Relaxed structures from a DFT study of interstitial Cr in Sb2Se3 (Pnma)

They can include metastable forms and reference structures, such as a clean host or a free molecule. Learned potentials proposed many of the starting structures, and made any amorphous part.

A periodic cell (CrSb24Se36, charge -4, atomic moments summing to 2.1 μB), relaxed in r2SCAN+rVV10 with forces of up to 0.11 eV/Å left:
61
Lattice="0 0 -11.609 0 -11.9659 0 -12.0115 0 0" pbc="T T T"
Se -10.335 -8.919 -11.171
Se -10.336 -1.059 -11.092
Sb -4.189 -1.082 -11.144
Se -10.414 -4.929 -11.027
Sb -4.255 -4.901 -11.032
Sb -4.172 -8.907 -10.946
Se -6.649 -0.919 -10.29
Se -6.639 -8.975 -10.159
Sb -0.208 -10.417 -10.056
Se -6.688 -4.976 -10.114
Sb -0.19 -7.422 -10.025
Sb -11.69 -2.942 -9.992
Se -3.371 -10.98 -9.292
Se -3.611 -2.921 -9.303
Se -3.513 -6.945 -9.235
Se -9.824 -10.867 -8.148
Se -9.53 -2.944 -8.059
Se -9.576 -7.045 -8.042
Sb -6.835 -11.681 -7.558
Sb -5.8 -6.864 -7.538
Sb -6.078 -2.653 -7.441
Se -0.677 -4.948 -7.243
Se -0.741 -0.953 -7.165
Se -0.727 -8.945 -7.058
Cr -4.27 -11.003 -7.026
Sb -10.252 -5.045 -6.388
Se -4.482 -4.946 -6.399
Sb -10.291 -0.96 -6.369
Sb -10.242 -8.963 -6.292
Se -4.406 -8.691 -6.288
Se -4.204 -1.319 -6.201
Sb -1.88 -10.925 -5.373
Sb -1.761 -6.869 -5.32
Sb -1.661 -2.921 -5.311
Se -7.458 -6.927 -5.134
Se -7.502 -2.963 -5.087
Se -7.429 -11.05 -5.012
Se -11.348 -6.911 -4.248
Se -11.268 -2.924 -4.219
Se -11.107 -10.948 -3.895
Sb -6.211 -4.973 -3.814
Sb -6.151 -8.901 -3.69
Se -2.532 -8.921 -3.533
Sb -6.16 -1.036 -3.546
Se -2.45 -0.97 -3.456
Se -2.495 -4.94 -3.418
Sb -0.174 -9.009 -2.33
Se -8.412 -8.884 -2.316
Se -8.459 -4.955 -2.294
Se -8.45 -1.023 -2.247
Sb -0.126 -0.923 -2.15
Sb -0.259 -4.92 -1.924
Se -5.339 -10.913 -1.594
Se -5.298 -6.973 -1.529
Se -5.343 -2.977 -1.424
Se -1.501 -10.87 -0.797
Se -1.569 -6.933 -0.662
Se -1.485 -2.971 -0.6
Sb -7.693 -10.913 -0.44
Sb -7.661 -6.947 -0.41
Sb -7.934 -3.007 -0.391

A periodic cell (CrSb48Se72, charge -4, atomic moments summing to 3.3 μB), relaxed in r2SCAN+rVV10:
121
Lattice="0 11.9659 11.609 0 11.9659 -11.609 -12.0115 0 11.609" pbc="T T T"
Se -0.636 10.931 -7.343
Se -0.692 14.894 -7.263
Sb -1.751 12.826 -5.33
Sb -1.78 8.829 -5.193
Sb -6.319 10.963 -3.992
Se -2.548 14.909 -3.588
Se -2.509 10.85 -3.498
Se -2.458 6.92 -3.444
Se -8.491 10.982 -2.267
Sb -0.354 14.945 -2.019
Sb -0.272 18.942 -1.984
Sb -0.344 10.895 -1.746
Se -5.323 8.976 -1.391
Se -5.318 12.953 -1.437
Se -5.436 16.953 -1.358
Se -1.587 12.99 -0.656
Se -1.56 16.969 -0.718
Se -1.429 20.932 -0.626
Sb -7.766 9.043 -0.484
Sb -7.731 12.989 -0.502
Se -1.641 4.895 -0.395
Se -1.58 9.1 -0.412
Sb -4.273 19.052 0.199
Sb -4.262 7.024 0.474
Sb -4.234 10.996 0.469
Sb -4.246 15.013 0.511
Se -10.465 11.022 0.621
Se -6.641 6.977 1.569
Se -6.635 10.972 1.573
Se -6.619 14.948 1.589
Sb -11.801 12.871 2.005
Se -3.46 21.004 2.148
Se -3.533 4.938 2.289
Se -3.54 8.986 2.344
Se -3.463 12.989 2.317
Se -3.448 16.978 2.259
Sb -5.852 4.97 3.505
Se -9.447 9.012 3.493
Se -9.531 12.981 3.529
Se -9.549 16.935 3.626
Sb -5.632 20.923 3.629
Sb -5.722 13.051 3.709
Sb -5.614 17.003 3.737
Sb -5.769 9.089 3.842
Se -0.591 18.975 4.149
Se -0.624 15.011 4.185
Se -0.679 6.996 4.313
Se -0.662 11.011 4.258
Se -4.489 6.952 5.028
Se -4.558 2.913 5.057
Se -4.484 19.029 5.117
Se -4.526 11.013 5.206
Se -4.541 15.021 5.168
Se -4.476 22.911 5.17
Sb -10.292 6.965 5.334
Sb -10.264 10.864 5.367
Sb -10.299 14.844 5.385
Sb -10.291 19.047 5.356
Sb -1.771 4.989 6.268
Sb -1.759 9.156 6.27
Se -7.648 4.899 6.358
Se -7.613 13.146 6.372
Sb -1.754 13.134 6.361
Se -7.551 17.044 6.414
Sb -1.903 16.96 6.406
Se -7.572 20.919 6.406
Se -7.602 9.094 6.453
Se -11.372 5.022 7.088
Se -11.304 8.904 7.223
Sb -6.01 3.151 7.339
Se -11.38 12.893 7.304
Se -11.411 16.942 7.313
Sb -5.522 6.162 7.374
Sb -6.357 11.046 7.58
Sb -6.332 15.038 7.699
Sb -6.312 18.98 7.73
Se -2.477 7.027 8.005
Se -2.455 11.114 8.077
Se -2.427 15.026 8.14
Cr -6.875 8.322 8.847
Se -8.501 2.938 9.326
Se -8.801 6.774 9.264
Se -8.586 11.017 9.291
Se -8.531 15.032 9.307
Se -8.488 18.999 9.35
Sb -0.27 11.069 9.832
Se -4.751 8.979 9.852
Sb -11.711 3.465 10.104
Sb -11.717 6.409 10.108
Se -5.388 13.033 10.085
Se -5.357 16.996 10.15
Sb -7.941 4.943 11.014
Sb -7.826 12.877 11.037
Se -1.559 12.854 11.132
Sb -7.772 16.936 11.115
Sb -8.011 8.904 11.23
Sb -4.24 10.963 11.83
Sb -4.273 14.892 12.073
Se -10.53 14.947 12.165
Se -10.48 18.959 12.186
Se -10.535 11.011 12.269
Se -10.468 3.041 12.438
Se -10.522 6.882 12.466
Se -6.702 10.862 12.823
Se -6.62 7.112 12.989
Se -6.675 14.97 13.138
Sb -11.818 9.09 13.618
Sb -11.744 13.05 13.613
Sb -11.67 16.966 13.61
Sb -11.658 20.91 13.64
Sb -11.836 4.974 13.887
Se -3.583 12.923 13.862
Se -9.462 16.955 15.045
Se -9.518 8.959 15.126
Se -9.511 12.972 15.069
Sb -5.767 12.832 15.427
Sb -10.269 11.089 16.928
Sb -10.293 15.011 16.917
Se -7.585 12.825 17.949
Se -11.297 13.042 18.799
Se -11.374 9.037 18.869

A periodic cell (CrSb24Se36, atomic moments summing to 3.3 μB), relaxed in r2SCAN+rVV10 with forces of up to 0.16 eV/Å left:
61
Lattice="0 0 -11.609 0 -11.9659 0 -12.0115 0 0" pbc="T T T"
Sb -4.276 -8.951 -11.22
Sb -4.263 -4.966 -11.222
Sb -4.251 -0.941 -11.21
Se -10.487 -4.965 -10.984
Se -10.492 -9.016 -10.861
Se -10.394 -0.998 -10.84
Se -6.655 -8.964 -10.169
Se -6.65 -4.982 -10.177
Se -6.675 -1.026 -10.151
Sb -11.766 -10.995 -9.458
Sb -11.721 -6.906 -9.547
Sb -11.72 -3.048 -9.527
Se -3.541 -10.958 -9.372
Se -3.468 -6.975 -9.419
Se -3.44 -2.998 -9.401
Se -9.498 -10.964 -8.077
Se -9.494 -6.912 -8.118
Se -9.495 -2.984 -8.08
Sb -5.741 -10.967 -7.856
Sb -5.659 -6.904 -7.853
Sb -5.612 -2.968 -7.863
Se -0.622 -8.887 -7.424
Se -0.636 -4.915 -7.324
Se -0.621 -1.055 -7.31
Se -4.539 -8.941 -6.521
Se -4.453 -4.95 -6.468
Se -4.49 -0.952 -6.478
Sb -10.258 -8.9 -6.306
Sb -10.232 -1.038 -6.262
Sb -10.273 -4.962 -6.224
Sb -1.842 -10.896 -5.533
Sb -1.796 -6.947 -5.256
Se -7.551 -11.007 -5.232
Se -7.534 -7.031 -5.245
Se -7.535 -3.027 -5.239
Sb -1.689 -2.88 -5.235
Se -11.386 -10.887 -4.534
Se -11.357 -6.957 -4.418
Se -11.285 -2.978 -4.33
Sb -6.271 -9.01 -3.983
Sb -6.363 -5.015 -3.864
Sb -6.345 -1.033 -3.897
Se -2.559 -9.027 -3.629
Se -2.467 -4.967 -3.505
Se -2.354 -0.712 -3.525
Cr -0.893 -10.631 -2.555
Se -8.473 -9.017 -2.331
Se -8.561 -5.005 -2.326
Se -8.541 -1.001 -2.306
Sb -0.29 -4.994 -1.809
Sb -11.488 -8.424 -1.655
Se -5.373 -6.983 -1.558
Se -5.357 -3 -1.592
Se -5.342 -10.987 -1.543
Sb -11.955 -1.062 -1.478
Se -1.509 -6.987 -0.61
Se -1.559 -3.001 -0.616
Sb -7.724 -11.005 -0.492
Sb -7.779 -7.003 -0.549
Sb -7.724 -3.009 -0.506
Se -1.579 -11.268 -0.295

A periodic cell (CrSb24Se36, charge -2, atomic moments summing to 3.3 μB), relaxed in r2SCAN+rVV10 with forces of up to 0.10 eV/Å left:
61
Lattice="0 0 -11.609 0 -11.9659 0 -12.0115 0 0" pbc="T T T"
Sb -4.26 -4.923 -11.152
Sb -4.092 -0.943 -11.22
Sb -4.302 -9.019 -11.1
Se -10.512 -0.974 -10.992
Se -10.546 -8.947 -10.829
Se -10.504 -5.047 -10.813
Se -6.646 -1.034 -10.169
Se -6.709 -9.054 -10.053
Se -6.689 -4.883 -10.134
Sb -11.868 -11.033 -9.638
Sb -11.796 -2.9 -9.585
Se -3.552 -11.013 -9.295
Sb -11.971 -6.969 -9.322
Se -3.595 -6.95 -9.337
Se -3.548 -2.977 -9.328
Se -9.62 -10.955 -8.117
Se -9.661 -6.975 -8.098
Se -9.542 -2.942 -8.086
Sb -5.847 -2.868 -7.973
Sb -5.892 -11.056 -7.899
Sb -5.955 -6.928 -7.875
Se -0.748 -8.979 -7.381
Se -0.727 -4.932 -7.419
Se -0.702 -0.976 -7.349
Se -4.551 -8.925 -6.674
Se -4.518 -4.972 -6.646
Se -4.575 -0.98 -6.499
Sb -10.359 -8.967 -6.269
Sb -10.344 -4.958 -6.257
Sb -10.339 -0.947 -6.236
Se -7.725 -6.888 -5.604
Sb -1.954 -6.901 -5.353
Se -7.613 -11.023 -5.31
Sb -1.851 -10.94 -5.238
Se -7.531 -3.097 -5.166
Sb -1.835 -2.933 -5.248
Se -11.508 -6.936 -4.493
Se -11.434 -10.92 -4.366
Se -11.413 -3.007 -4.391
Sb -5.342 -9.399 -4.209
Sb -5.647 -4.813 -4.221
Sb -6.392 -0.977 -4.087
Se -2.612 -8.87 -3.57
Se -2.623 -4.957 -3.578
Se -2.565 -0.987 -3.498
Cr -6.839 -7.145 -3.385
Se -8.502 -8.851 -2.297
Se -8.414 -5.211 -2.339
Se -8.54 -0.98 -2.348
Sb -0.384 -0.965 -1.69
Sb -11.667 -8.404 -1.58
Se -5.284 -2.983 -1.575
Sb -11.729 -5.458 -1.511
Se -5.325 -10.975 -1.448
Se -5.43 -7.018 -1.299
Sb -7.767 -10.98 -0.595
Se -1.619 -10.974 -0.567
Se -1.664 -6.957 -0.591
Sb -7.686 -3.034 -0.619
Se -1.589 -2.892 -0.47
Sb -7.908 -7.003 -0.355

A periodic cell (CrSb24Se36, charge -2, atomic moments summing to 3.3 μB), relaxed in r2SCAN+rVV10:
61
Lattice="0 0 -11.609 0 -11.9659 0 -12.0115 0 0" pbc="T T T"
Se -10.347 -8.867 -11.114
Se -10.393 -1.084 -11.136
Sb -4.232 -1.094 -11.129
Sb -4.187 -8.902 -11.005
Se -10.486 -4.954 -11.035
Sb -4.293 -4.914 -10.99
Se -6.67 -0.928 -10.219
Sb -0.316 -10.347 -10.109
Se -6.633 -8.992 -10.145
Se -6.713 -4.997 -10.053
Sb -0.218 -7.379 -10.031
Sb -11.719 -2.943 -9.977
Se -3.306 -10.968 -9.376
Se -3.595 -2.934 -9.295
Se -3.511 -6.963 -9.243
Se -9.469 -10.944 -8.081
Se -9.533 -6.989 -8.078
Se -9.528 -2.97 -8.132
Sb -5.785 -6.883 -7.531
Sb -6.956 -11.708 -7.386
Sb -6.041 -2.764 -7.443
Se -0.652 -4.921 -7.254
Se -0.661 -0.922 -7.19
Cr -4.28 -10.872 -7.144
Se -0.544 -9.026 -7.119
Sb -10.208 -5.018 -6.416
Se -4.512 -4.884 -6.423
Sb -10.214 -1.046 -6.36
Sb -10.103 -8.865 -6.267
Se -4.286 -1.187 -6.286
Se -4.372 -8.644 -6.216
Sb -1.68 -10.957 -5.372
Sb -1.684 -6.886 -5.357
Sb -1.649 -2.954 -5.344
Se -7.464 -6.936 -5.113
Se -7.499 -2.996 -5.082
Se -7.567 -11.03 -4.884
Se -11.277 -6.922 -4.281
Se -11.326 -10.95 -4.152
Se -11.295 -2.941 -4.235
Sb -6.255 -4.977 -3.749
Sb -6.219 -8.894 -3.638
Se -2.471 -8.897 -3.552
Se -2.435 -4.974 -3.507
Sb -6.212 -1.037 -3.508
Se -2.443 -0.962 -3.484
Se -8.481 -8.905 -2.269
Sb -0.184 -8.93 -2.292
Se -8.495 -4.964 -2.259
Se -8.496 -1.038 -2.213
Sb -0.168 -1.005 -2.086
Sb -0.201 -4.913 -1.933
Se -5.37 -10.937 -1.565
Se -5.342 -6.977 -1.503
Se -5.395 -2.985 -1.405
Se -1.514 -10.845 -0.812
Se -1.551 -6.936 -0.716
Se -1.51 -2.967 -0.658
Sb -7.705 -10.926 -0.369
Sb -7.704 -6.968 -0.37
Sb -7.961 -3.001 -0.366

A periodic cell (CrSb24Se36, charge +1, atomic moments summing to 3.9 μB), relaxed in r2SCAN+rVV10 with forces of up to 0.19 eV/Å left:
61
Lattice="0 0 -11.609 0 -11.9659 0 -12.0115 0 0" pbc="T T T"
Sb -4.288 -5.002 -11.238
Sb -4.287 -1.01 -11.154
Sb -4.311 -8.995 -11.121
Se -10.386 -9.122 -10.873
Se -10.483 -4.988 -10.921
Se -10.423 -0.908 -10.9
Se -6.704 -5.017 -10.205
Cr -8.487 -11.068 -10.132
Se -6.662 -1.055 -10.056
Se -6.716 -9.016 -10.048
Sb -11.786 -10.969 -9.559
Sb -11.636 -6.979 -9.53
Sb -11.631 -2.994 -9.517
Se -3.508 -7 -9.406
Se -3.497 -3.011 -9.41
Se -3.458 -10.983 -9.345
Se -9.472 -6.975 -8.001
Se -9.469 -2.94 -7.993
Se -9.647 -10.963 -7.87
Sb -5.636 -10.962 -7.785
Sb -5.665 -6.955 -7.765
Sb -5.647 -3.004 -7.774
Se -0.626 -4.952 -7.343
Se -0.662 -8.912 -7.22
Se -0.663 -0.995 -7.198
Se -4.397 -4.976 -6.461
Se -4.451 -8.934 -6.445
Se -4.448 -1.019 -6.443
Sb -10.264 -4.96 -6.252
Sb -10.314 -8.87 -6.106
Sb -10.318 -1.047 -6.082
Se -7.486 -11.023 -5.26
Sb -1.745 -10.917 -5.346
Se -7.499 -6.978 -5.257
Sb -1.778 -6.913 -5.268
Se -7.505 -3.107 -5.25
Sb -1.787 -2.963 -5.287
Se -11.391 -10.932 -4.262
Se -11.376 -6.914 -4.277
Se -11.394 -3.002 -4.267
Sb -6.289 -8.997 -3.964
Sb -6.292 -1.074 -3.958
Sb -6.317 -5.031 -3.841
Se -2.5 -8.912 -3.515
Se -2.515 -4.943 -3.459
Se -2.515 -0.967 -3.524
Se -8.603 -8.879 -2.505
Se -8.604 -1.153 -2.504
Se -8.525 -5.015 -2.279
Sb -0.342 -0.926 -1.957
Sb -0.324 -8.906 -1.932
Sb -0.334 -4.917 -1.861
Se -5.328 -11.005 -1.721
Se -5.395 -7.035 -1.511
Se -5.381 -2.983 -1.516
Sb -7.818 -11.006 -1.11
Se -1.541 -10.892 -0.605
Se -1.521 -6.933 -0.56
Se -1.509 -2.897 -0.563
Sb -7.766 -7.001 -0.461
Sb -7.765 -3.052 -0.478

A periodic cell (CrSb48Se72, charge +4, atomic moments summing to 1.9 μB), relaxed in r2SCAN+rVV10:
121
Lattice="0 11.9659 11.609 0 11.9659 -11.609 -12.0115 0 11.609" pbc="T T T"
Se -0.639 10.923 -7.25
Se -0.643 14.957 -7.254
Sb -1.759 8.989 -5.362
Sb -1.749 12.938 -5.342
Sb -6.274 10.916 -4.086
Se -2.542 10.918 -3.579
Se -2.545 14.961 -3.581
Se -2.533 6.959 -3.513
Sb -0.333 2.953 -2.061
Sb -0.368 6.927 -1.913
Sb -0.371 10.945 -1.928
Sb -0.379 14.935 -1.93
Sb -0.361 18.944 -1.902
Se -5.341 12.942 -1.77
Se -5.413 9.025 -1.518
Se -5.418 16.861 -1.525
Sb -7.808 12.939 -1.219
Se -1.63 12.943 -0.66
Se -1.468 4.902 -0.591
Se -1.591 8.947 -0.608
Se -1.592 16.934 -0.603
Se -1.468 20.974 -0.597
Sb -7.795 8.9 -0.509
Sb -4.319 7.066 0.372
Sb -4.322 18.837 0.369
Sb -4.437 11.04 0.532
Sb -4.439 14.862 0.535
Se -10.301 11.149 0.657
Cr -8.531 12.932 1.332
Se -6.727 7.028 1.407
Se -6.865 11.002 1.593
Se -6.868 14.874 1.591
Sb -11.752 12.942 1.931
Se -3.494 5.05 2.193
Se -3.614 9.06 2.215
Se -3.617 16.84 2.212
Se -3.497 20.845 2.184
Se -3.558 12.95 2.314
Se -9.399 8.954 3.602
Se -9.576 12.938 3.6
Se -9.402 16.926 3.596
Sb -5.659 5.029 3.76
Sb -5.655 20.888 3.757
Sb -5.725 8.987 3.948
Sb -5.735 16.923 3.94
Sb -5.718 12.959 3.993
Se -0.591 6.897 4.122
Se -0.59 18.978 4.125
Se -0.668 10.944 4.285
Se -0.667 14.931 4.282
Se -4.484 3.025 5.092
Se -4.45 18.898 5.143
Se -4.478 22.881 5.09
Se -4.449 7.006 5.155
Se -4.458 10.95 5.226
Se -4.459 14.966 5.219
Sb -10.253 6.895 5.292
Sb -10.253 18.987 5.282
Sb -10.305 10.846 5.502
Sb -10.311 15.045 5.498
Sb -1.685 12.935 6.089
Sb -1.761 4.925 6.243
Se -7.559 5.021 6.342
Se -7.555 20.852 6.331
Sb -1.785 8.943 6.375
Se -7.538 12.937 6.433
Sb -1.792 16.924 6.367
Se -7.545 8.945 6.461
Se -7.542 16.929 6.455
Se -11.37 4.983 7.268
Se -11.363 8.908 7.267
Se -11.38 12.942 7.322
Se -11.363 16.976 7.262
Sb -6.277 2.985 7.526
Sb -6.345 6.939 7.771
Sb -6.363 10.951 7.838
Sb -6.359 14.918 7.838
Sb -6.348 18.931 7.765
Se -2.518 10.939 8.043
Se -2.525 14.933 8.042
Se -2.526 6.948 8.103
Se -8.6 3.038 9.044
Se -8.597 22.84 9.045
Se -8.552 6.97 9.325
Se -8.561 10.96 9.343
Se -8.559 14.923 9.337
Se -8.553 18.909 9.319
Sb -0.325 10.949 9.543
Se -5.383 8.944 10.093
Se -5.368 12.947 10.076
Se -5.381 16.947 10.092
Se -1.499 12.935 10.943
Sb -7.797 5.011 11.104
Sb -7.756 12.94 11.127
Sb -7.763 8.943 11.158
Sb -7.763 16.935 11.156
Sb -4.259 10.914 12.022
Sb -4.255 14.995 12.029
Se -10.519 10.976 12.173
Se -10.515 14.899 12.172
Se -10.304 2.769 12.264
Se -10.504 6.967 12.25
Se -10.498 18.907 12.253
Se -6.729 6.891 13.017
Se -6.636 10.935 13.1
Se -6.634 14.958 13.104
Sb -11.699 8.979 13.539
Sb -11.686 16.9 13.544
Sb -11.709 12.942 13.579
Sb -11.602 5.035 13.773
Se -3.447 12.948 13.806
Sb -11.598 20.844 13.787
Se -9.497 9.003 15.091
Se -9.513 12.942 15.099
Se -9.492 16.879 15.101
Sb -5.656 12.957 15.278
Sb -10.275 10.954 16.907
Sb -10.279 14.928 16.915
Se -7.505 12.932 17.876
Se -11.363 8.93 18.883
Se -11.382 12.937 18.866

A periodic cell (CrSb48Se72, charge +3, atomic moments summing to 2.6 μB), relaxed in r2SCAN+rVV10:
121
Lattice="0 11.9659 11.609 0 11.9659 -11.609 -12.0115 0 11.609" pbc="T T T"
Se -0.611 10.939 -7.242
Se -0.616 14.966 -7.237
Sb -1.771 8.98 -5.315
Sb -1.742 12.963 -5.326
Sb -6.279 10.923 -4.056
Se -2.541 10.936 -3.552
Se -2.545 14.972 -3.555
Se -2.52 6.963 -3.505
Sb -0.337 2.955 -2.046
Sb -0.352 6.935 -1.897
Sb -0.362 10.95 -1.925
Sb -0.364 14.951 -1.929
Sb -0.35 18.967 -1.89
Se -5.349 12.952 -1.747
Se -5.421 9.027 -1.501
Se -5.421 16.878 -1.51
Sb -7.82 12.949 -1.214
Se -1.608 12.95 -0.652
Se -1.463 4.906 -0.584
Se -1.57 8.947 -0.597
Se -1.574 16.952 -0.6
Se -1.471 21 -0.594
Sb -7.794 8.891 -0.469
Sb -4.305 7.061 0.382
Sb -4.301 18.85 0.376
Sb -4.415 11.043 0.507
Sb -4.413 14.868 0.515
Se -10.322 11.173 0.682
Cr -8.522 12.949 1.332
Se -6.709 7.032 1.43
Se -6.845 11.019 1.577
Se -6.842 14.887 1.585
Sb -11.74 12.953 2.046
Se -3.477 5.062 2.207
Se -3.6 9.066 2.22
Se -3.606 16.845 2.221
Se -3.484 20.844 2.203
Se -3.543 12.955 2.309
Se -9.38 8.97 3.616
Se -9.529 12.958 3.627
Se -9.389 16.938 3.624
Sb -5.638 5.031 3.767
Sb -5.635 20.882 3.779
Sb -5.709 8.984 3.928
Sb -5.71 16.926 3.934
Sb -5.682 12.957 3.972
Se -0.581 6.913 4.176
Se -0.574 18.995 4.16
Se -0.658 10.95 4.299
Se -0.654 14.95 4.299
Se -4.48 3.025 5.114
Se -4.476 22.883 5.118
Se -4.442 7.01 5.165
Se -4.458 10.943 5.234
Se -4.459 14.962 5.237
Se -4.441 18.897 5.171
Sb -10.231 6.889 5.311
Sb -10.235 19.015 5.312
Sb -10.285 10.844 5.524
Sb -10.296 15.064 5.538
Sb -1.7 12.939 6.124
Sb -1.763 4.969 6.286
Sb -1.753 8.963 6.317
Sb -1.769 16.927 6.327
Se -7.538 5.043 6.352
Se -7.54 20.855 6.357
Se -7.525 8.973 6.478
Se -7.519 12.951 6.463
Se -7.53 16.929 6.484
Se -11.355 4.991 7.258
Se -11.356 8.921 7.281
Se -11.377 12.95 7.349
Se -11.354 16.981 7.292
Sb -6.274 3.006 7.545
Sb -6.336 6.962 7.799
Sb -6.337 10.967 7.846
Sb -6.336 14.929 7.85
Sb -6.338 18.93 7.805
Se -2.516 10.944 8.036
Se -2.514 14.952 8.04
Se -2.512 6.975 8.1
Se -8.596 3.053 9.058
Se -8.597 22.841 9.067
Se -8.534 6.993 9.349
Se -8.541 18.902 9.347
Se -8.53 10.978 9.37
Se -8.526 14.923 9.374
Sb -0.339 10.98 9.552
Se -5.37 8.95 10.116
Se -5.352 12.952 10.132
Se -5.373 16.95 10.12
Se -1.522 12.955 10.937
Sb -7.791 5.034 11.135
Sb -7.753 8.976 11.177
Sb -7.742 12.944 11.175
Sb -7.756 16.921 11.18
Sb -4.242 10.92 12.042
Sb -4.238 14.988 12.046
Se -10.507 10.975 12.196
Se -10.504 14.921 12.195
Se -10.328 2.785 12.293
Se -10.485 6.973 12.27
Se -10.492 18.931 12.268
Se -6.703 6.901 13.033
Se -6.614 10.939 13.13
Se -6.614 14.961 13.127
Sb -11.687 8.979 13.573
Sb -11.697 12.951 13.572
Sb -11.684 16.924 13.572
Sb -11.568 5.013 13.773
Se -3.437 12.95 13.831
Sb -11.58 20.881 13.799
Se -9.482 9.01 15.111
Se -9.497 12.949 15.1
Se -9.474 16.891 15.104
Sb -5.646 12.955 15.305
Sb -10.265 10.978 16.927
Sb -10.26 14.932 16.919
Se -7.49 12.948 17.885
Se -11.352 8.953 18.885
Se -11.376 12.956 18.866

A periodic cell (CrSb48Se72, atomic moments summing to 3.3 μB), relaxed in r2SCAN+rVV10:
121
Lattice="0 11.9659 11.609 0 11.9659 -11.609 -12.0115 0 11.609" pbc="T T T"
Se -0.642 14.984 -7.254
Se -0.631 10.954 -7.224
Sb -1.742 8.941 -5.28
Sb -1.767 12.973 -5.286
Sb -6.359 10.964 -3.794
Se -2.505 6.935 -3.49
Se -2.527 10.947 -3.517
Se -2.53 14.984 -3.514
Se -8.523 10.963 -2.196
Sb -0.328 10.966 -1.941
Sb -0.346 14.959 -1.948
Sb -0.342 18.944 -1.879
Sb -0.355 6.957 -1.791
Se -5.346 8.962 -1.46
Se -5.374 16.953 -1.464
Se -5.33 12.952 -1.445
Se -1.568 4.974 -0.562
Se -1.563 9.005 -0.59
Se -1.538 12.962 -0.621
Se -1.544 16.946 -0.597
Se -1.597 20.844 -0.536
Sb -7.729 8.941 -0.404
Sb -7.716 12.933 -0.401
Sb -4.254 6.996 0.496
Sb -4.25 10.978 0.478
Sb -4.264 14.973 0.489
Sb -4.266 18.972 0.489
Se -10.396 11.019 0.82
Se -6.636 6.971 1.54
Se -6.626 10.949 1.54
Se -6.638 14.968 1.545
Sb -11.741 12.945 2.226
Se -3.485 4.983 2.311
Se -3.452 8.972 2.3
Se -3.479 12.97 2.288
Se -3.482 16.978 2.29
Se -3.49 20.944 2.311
Se -9.439 9.032 3.6
Se -9.475 12.979 3.644
Se -9.498 16.984 3.635
Sb -5.681 12.969 3.826
Sb -5.677 16.974 3.824
Sb -5.667 20.94 3.849
Sb -5.661 5.014 3.867
Sb -5.623 8.981 3.859
Se -0.602 15.022 4.202
Se -0.583 18.979 4.246
Se -0.613 10.959 4.29
Se -0.651 7.04 4.378
Se -4.504 2.98 5.221
Se -4.46 6.977 5.233
Se -4.465 10.981 5.208
Se -4.513 14.975 5.168
Se -4.488 18.953 5.219
Se -4.508 22.941 5.227
Sb -10.234 6.955 5.368
Sb -10.27 14.994 5.429
Sb -10.263 10.954 5.47
Sb -10.299 19.025 5.492
Sb -1.806 13.032 6.102
Sb -1.772 5.089 6.323
Sb -1.791 16.898 6.348
Sb -1.695 9.171 6.418
Se -7.569 0.995 6.484
Se -7.542 4.98 6.477
Se -7.523 8.984 6.475
Se -7.521 12.965 6.463
Se -7.544 16.949 6.464
Se -7.553 20.939 6.48
Se -11.346 5.006 7.184
Se -11.355 8.942 7.334
Se -11.384 16.985 7.338
Se -11.386 12.973 7.353
Sb -6.303 2.988 7.756
Sb -6.319 10.971 7.822
Sb -6.327 14.958 7.801
Sb -6.347 18.938 7.809
Sb -6.36 6.988 7.86
Se -2.533 14.92 8.023
Se -2.511 7.056 8.12
Se -2.38 11.259 8.132
Cr -0.843 13.345 9.134
Se -8.472 2.953 9.398
Se -8.553 6.973 9.386
Se -8.509 10.986 9.379
Se -8.507 14.956 9.375
Se -8.517 18.938 9.393
Sb -11.506 3.595 10.076
Se -5.375 8.983 10.132
Sb -0.006 10.877 10.245
Se -5.351 12.965 10.161
Se -5.35 16.948 10.163
Sb -7.764 5.002 11.177
Sb -7.751 8.997 11.199
Sb -7.744 12.96 11.205
Sb -7.747 16.926 11.191
Se -1.582 12.647 11.376
Sb -4.284 11.017 12.11
Sb -4.269 14.978 12.104
Se -10.484 10.959 12.224
Se -10.466 14.96 12.229
Se -10.507 6.982 12.298
Se -10.467 19.001 12.266
Se -10.477 3.001 12.464
Se -6.663 7 13.13
Se -6.651 14.963 13.146
Se -6.7 10.969 13.156
Sb -11.668 9.016 13.623
Sb -11.642 12.988 13.622
Sb -11.625 16.964 13.613
Sb -11.715 5.096 13.818
Sb -11.669 20.855 13.806
Se -3.546 12.966 13.948
Se -9.452 12.963 15.127
Se -9.422 17.008 15.118
Se -9.48 8.962 15.176
Sb -5.728 12.957 15.481
Sb -10.22 10.969 16.918
Sb -10.253 15.021 16.941
Se -11.374 13.056 18.734
Se -11.295 9.045 18.951
